Simulation summary

Task: estimate the PBE result for TiSc2SiO7 [#8].
Answer: atomic volume 13 Å³/atom

Task: estimate the PBEsol result for Pd4TeSe7 [#156].
Answer: ρ_calc 7.721 g/cm3, mean nearest-neighbour (NN) spacing 2.529 Å, unit-cell parameter a 7.578 Å, c-axis length 4.784 Å, avg. distance from Te to its 3 NNs 2.646 Å and avg. distance from Se to its 3 NNs 2.525 Å

Q: What does PBE give for a sheet of Hf2ZrS6?
A: The calculated max. energy gap near E_F is 1.151 eV and the calculated gap between the highest occupied and lowest unoccupied levels is 1.151 eV.

Q: What does GW (G0W0 from PBE) give for sulvanite-type TaCu3S4?
A: The calculated electronic band gap is 2.7 eV.
As measured, it has a band gap of 2.83 eV (powder, optical spectroscopy).

Q: What does PBEsol give for a (010)-oriented surface of Sc2InBN4 [#8] (5.2 Å slab)?
A: The mean nearest-neighbour (NN) spacing is 1.781 Å, the slab thickness d between the centres of the outermost atoms is 3.545 Å and the shortest interatomic distance d_min is 1.458 Å.

Task: estimate the PBE+D3(BJ) result for a sheet of TiSSe [P63mc] (3 layers).
Answer: mean nearest-neighbour (NN) spacing 2.469 Å, out-of-plane distance between the outermost atoms 15.32 Å and average layer spacing d_avg 6.098 Å

Task: estimate the PBE result for the (11-20) surface of SnGe4C [P3m1] (5.9 Å film).
Answer: mean nearest-neighbour (NN) spacing 2.272 Å, slab thickness d between the centres of the outermost atoms 5.151 Å and shortest interatomic distance d_min 1.501 Å

Task: estimate the TPSS result for a (110)-oriented surface of Li2ClBr [#123] (5.3 Å slab).
Answer: electron affinity (EA) 1.4 eV

Q: What does PBE give for an atomically thin sheet of WSeTe (remark: doubtful)?
A: The electron affinity (EA) is 3.2 eV.

Q: What does MACE-MPA-0 (machine-learned potential) give for a (100)-oriented surface of In2CuAgS4 [#82] (5.6 Å slab)?
A: The specific surface energy is 0.7 J/m^2.

Q: What does AM05 give for a (010)-oriented surface of GaInS3 [#9] (10.0 Å slab)?
A: The valence band maximum below the vacuum level is 5.4 eV.

Task: estimate the LDA result for an atomically thin sheet of r-BN [#160] (4 ML) (remark: doubtful).
Answer: electron affinity (EA) 2.3 eV
Measurements on BN (cubic, F-43m) find an electron affinity of -0.3 eV.

Task: estimate the LDA result for an atomically thin sheet of SnPS3 [#148] (2 ML).
Answer: valence band maximum below the vacuum level 5.7 eV

Q: What does r2SCAN+D3(BJ) give for W2SSe3 [#12]?
A: The average layer spacing d_avg is 6.468 Å.

Task: estimate the LDA result for the (11-20) surface of ZnGeN2 [R3m] (9.5 Å film).
Answer: electron affinity (EA) 5.4 eV

Q: What does r2SCAN give for a neutral Sn-on-Ge antisite defect (site 2 of 2) in Sn3Ge2SiN8 [#6] (supercell size: 28 atoms)?
A: The average nearest-neighbor outward relaxation at the defect site is 0.141 Å and the max. displacement of host atoms is 0.231 Å.

Task: estimate the LDA result for an atomically thin sheet of Ge2Sb2S5 [#164] (layer number N = 1).
Answer: valence band maximum below the vacuum level 5.6 eV

Q: What does PBEsol give for BaPb3S4O12 [Pm]?
A: The avg. distance from Pb to its 9 NNs is 2.763 Å and the avg. distance from Ba to its 9 NNs is 2.811 Å.

Task: estimate the LDA (VWN) result for CaSrBr4 [#166].
Answer: calculated electronic band gap 3.6 eV

Task: estimate the r2SCAN result for Ge on the Sb site in CdKSb [#129] (1 out of 8).
Answer: unit-cell parameter a 4.768 Å, c-axis length 8.347 Å, ⟨d⟩ from the doped site to its 4 NNs 2.808 Å and volume change per atom -1.682 %

Task: estimate the PW91 result for Si3GeSn2 [#156] (remark: doubtful).
Answer: average DOS within approximately ±0.4 eV of the Fermi level 0.090 states/eV per atom

Q: What does PBE+D2 give for the (001) surface of GaAl2 [I4/mmm] (17.6 Å film)?
A: The calculated electronic band gap is 0.0 eV.

Q: What does LDA give for MoSnSeS3 [#6]?
A: The average DOS within approximately ±0.4 eV of the Fermi level is 0.321 states/eV per atom.

Q: What does BLYP give for Sb substituting for Sn in SnGe [R-3m] (1 in 14)?
A: The average DOS within approximately ±0.4 eV of the Fermi level is 0.205 states/eV per atom.

Q: What does PBE give for a (010)-oriented surface of Ge5Si [#44] (H-terminated 18.2 Å slab)?
A: The valence band maximum below the vacuum level is 4.4 eV.

Q: What does LDA give for a (11-20)-oriented surface of Cd2PCl [#156] (8.6 Å slab)?
A: The valence band maximum below the vacuum level is 5.5 eV.

Task: estimate the PBEsol result for Br on the S site in rock-salt BaS [#225] (1 out of 16) (remark: doubtful).
Answer: substitutional energy 0.3 eV

Q: What does HSE06@PBE give for an atomically thin sheet of 3R-MoSe2 (4 ML)?
A: The calculated direct gap E_g,dir is 1.787 eV.
Measurements on bulk MoSe2 (P63/mmc) find a smallest direct gap of 1.42 eV (bulk).

Task: estimate the PBE result for Li8Ge2SO7 [#6].
Answer: highest Γ-point phonon frequency of the simulation cell 707.8 cm⁻¹ and excess enthalpy over a mechanical mixture of Cmcm Li4GeO4 and Cmcm Li4GeS4 47.92 meV atom⁻¹

Q: What does PBEsol give for an atomically thin sheet of NbSeSI2?
A: The unit-cell parameter a is 7.048 Å, the lattice constant b is 11.77 Å, the mean nearest-neighbour (NN) spacing is 2.531 Å, the out-of-plane distance between the outermost atoms is 4.355 Å and the avg. distance from Nb to its 9 NNs is 2.753 Å.

Task: estimate the RPBE+D3 result for a (11-20)-oriented surface of Ga2PSb [#166] (3.7 Å slab).
Answer: WF 4.7 eV

Q: What does r2SCAN give for BiYCl6 [#123]?
A: The ρ_calc is 2.796 g/cm3, the mean nearest-neighbour (NN) spacing is 2.643 Å, the avg. distance from Bi to its 6 NNs is 2.691 Å and the avg. distance from Y to its 6 NNs is 2.641 Å.